DFT results

With HSE06, we obtain for CsK4SbTe [P4/mmm, #123] a computed band-gap energy of 1.25 eV. Calculations on potassium lanthanum oxide (KLaO2) [R-3m, #166] with GW (G₀W₀@r2SCAN) yield a computed band-gap energy of 5.85 eV. Calculations on Be(CN)2 [P42nm, #102] with optB86b-vdW yield a computed band-gap energy of 5.90 eV. With HSE06, we obtain for (NH4)3Si4H8Cl3 [P2, #3] a computed band-gap energy of 3.73 eV. With HSE06, we obtain for Au3TaTe4 [P-43m] a computed band-gap energy of 1.75 eV. With r2SCAN, we obtain for Nb2CO7 [Amm2, #38] a computed band-gap energy of 2.59 eV. In experiments on TeO2 (P41212), the band gap is 3.58 eV (powder, 295 K, diffuse reflectance). Calculations on TeO2 (tellurium(IV) oxide) [Fdd2, #43] with HSE06 yield a computed band-gap energy of 4.40 eV. With r2SCAN, we obtain for sodium niobium nitride (NaNbN2) [P2/c, #13] a computed band-gap energy of 1.63 eV. Calculations on BaSnF5 [I4/mmm] with HSE06 yield a computed band-gap energy of 5.37 eV. With DD-r2SCANH with spin-orbit coupling, we obtain for La2NI2Br [Ibam, #72] a computed band-gap energy of 4.16 eV. Calculations on Be2GeSe4 [I-4, #82] with r2SCAN yield a computed band-gap energy of 1.34 eV. Calculations on RbSbCl3F [P21/m, #11] with HSE06 yield a computed band-gap energy of 3.43 eV.